DFT results

When N on the O site in HfZn2O4 in I4_1/amd, No. 141 (1 of 16 replaced) is calculated with LDA (remark: doubtful), the net spin moment of the cell is 0.991 μB.

When a neutral B vacancy (site 3 of 3) in Al2B3N5 in R3m, No. 160 (40-site supercell, all Δμ = 0 relative to the elemental phases) is calculated with PBEsol, the defect formation energy is 6.99 eV.

We ran PBE on Mn3Ge in P6_3/mmc, No. 194 and found that its net moment is 1.21 μB per atom. In the lab, Mn3Ge (D0_22, I4/mmm) shows a saturation moment per atom of 0.23 μB (298 K, composition Mn3.4Ge).

We ran EAM (force field) on the Cu2Ni3(110) surface in I4/mmm, No. 139 (thickness t = 7.0 Å) and found that its surface energy is 2.80 J/m².

When the rock-salt lithium chloride(110) surface (thickness t = 20.0 Å) is calculated with HSE06@PBE, the ionization potential is 7.78 eV.

When the (11-20) surface of AlB2-type ScB2 in P6/mmm (10.9 Å film) is calculated with PBEsol (remark: doubtful), the density of states within about 0.2 eV of the Fermi level is 0.371 states/eV per atom.

We ran r2SCAN on Cs2PtC2 in P-3m1 (remark: doubtful: it includes the strain energy of another functional's geometry) and found that its energy of formation is -0.22 eV per atom.

When a neutral P vacancy in GaInPSb in P3m1, No. 156 (periodic cell with 36 atoms) is calculated with PBE, the density of states within about 0.4 eV of the Fermi level is 0.203 states/eV per atom.

We ran PET-OMat-S+D3(BJ) (machine-learned potential) on scheelite zirconium germanate and found that its volume is 10.6 Å³ per atom. Measurements on it find a volume of 10.41 Å³/atom (diffraction).

When NiHfGe in I-4m2, No. 119 (with +2% equibiaxial strain parallel to (001) in the ordered crystal's frame) is calculated with PBEsol, the theoretical widest gap near the Fermi level is 0.399 eV and the theoretical gap between filled and empty levels is 0.399 eV.

When the vacancy-ordered double perovskite cesium zirconium iodide(111) surface (thickness t = 20.0 Å) is calculated with TPSS, the ionization potential is 5.66 eV.

When Al substituting for Zn in MgZnO2 in Pmma (1 in 8) is calculated with PBE+D3(BJ), the theoretical widest gap near the Fermi level is 1.495 eV and the theoretical gap between filled and empty levels is 0.000 eV. Experimentally, Mg0.5Zn0.5O (alloy) has a band gap of 4.5 eV (film, metastable solid solution).

We ran HSE03 on a (0001) film of MgTiO3 (about 9 Å thick, with Sn for the outermost Mg) and found that its theoretical smallest direct gap is 3.957 eV.

We ran PBE+D3(BJ) on a neutral Te antisite on the Se site (site 3 of 3) in Hf4Se3Te5 in P3m1, No. 156 (periodic cell with 36 atoms) and found that its mean outward shift of the defect site's first shell of neighbours is 0.079 Å and its largest shift of a host atom is 0.086 Å.

When AlGa2InAsN3 in Cm, No. 8 is calculated with r2SCAN, the volume is 16.2 Å³ per atom.

When a 2D sheet of GaIn3Se4 in Cm, No. 8 (thickness of 2 layers) is calculated with PBE+D3(BJ), the mean distance to the nearest neighbour is 2.587 Å, the height between the outermost atoms is 13.61 Å and the mean spacing of the layers is 8.249 Å.

When the NiCo2Si6(100) surface in I4/mmm, No. 139 (thickness t = 3.8 Å) is calculated with PBE, the mean distance to the nearest neighbour is 2.296 Å, the distance between the film's outermost nuclei is 2.103 Å and the shortest distance between two atoms is 2.276 Å.

When Nb3TaN4 in Pmm2, No. 25 is calculated with PBEsol, the energy of formation is -1.37 eV per atom.

We ran PBE on a (010)-oriented film of platinum monogermanide (approx. thickness 7 Å, Zr instead of the outermost Pt) and found that its density of states within about 0.2 eV of the Fermi level is 0.773 states/eV per atom.

We ran SevenNet-0 (machine-learned potential) on La2Ni5Cu5 in Amm2 and found that its volume is 14.9 Å³ per atom.

When Pt on the Ir site in C15 Ir2Ca (1 of 16 replaced) is calculated with PBE (remark: doubtful: it includes the strain energy of another functional's geometry), the substitution energy is -0.76 eV.

When the chalcopyrite silver aluminum diselenide(110) surface (thickness t = 4.3 Å) is calculated with PBEsol, the electron affinity is 3.62 eV.

When HgCdSr2 in Fm-3m, No. 225 is calculated with PBE, the density is 6.135 g/cm³, the mean distance to the nearest neighbour is 3.501 Å, the lattice constant a is 8.086 Å, the mean distance from Cd to its 8 nearest neighbours is 3.501 Å and the mean distance from Hg to its 8 nearest neighbours is 3.501 Å.

When neutral interstitial H in CrZrHfN3 in P3m1, No. 156 (periodic cell with 24 atoms) is calculated with PBE, the largest shift of a host atom is 0.122 Å.

We ran HSE06@PBE on GaInY2O6 in R3, No. 146 and found that its theoretical band gap is 4.51 eV.

When Al on the Sn site in SnSiGe2 in P3m1, No. 156 (1 of 9 replaced) is calculated with PBE, the density of states within about 0.4 eV of the Fermi level is 0.117 states/eV per atom.

We ran PBE on a 2D sheet of yttrium(III) chloride in C2/m, No. 12 (1 monolayer) and found that its theoretical smallest direct gap is 5.014 eV.

When Br on the S site (next to 1 Mo and 2 Nb) in Mo2WNbS8 in Pmm2, No. 25 (1 of 16 replaced) is calculated with r²SCAN+rVV10 (remark: doubtful: it includes the strain energy of another functional's geometry), the substitution energy is -0.21 eV.

When Al3GaIn2Sb6 in C2, No. 5 is calculated with r2SCAN, the hole mass (harmonic mean over directions) is 0.110 m_e.

When the Al3P2As(11-20) surface in P3m1, No. 156 (thickness t = 5.9 Å) is calculated with HSE06, the theoretical smallest direct gap is 1.122 eV.

When the TiCrCN(110) surface in P4/mmm, No. 123 (thickness t = 8.3 Å) is calculated with PBE (remark: doubtful), the work function is 3.52 eV.

When the (100) surface of RbHg2 in Imma (8.0 Å film) is calculated with PBE, the density of states within about 0.2 eV of the Fermi level is 0.398 states/eV per atom.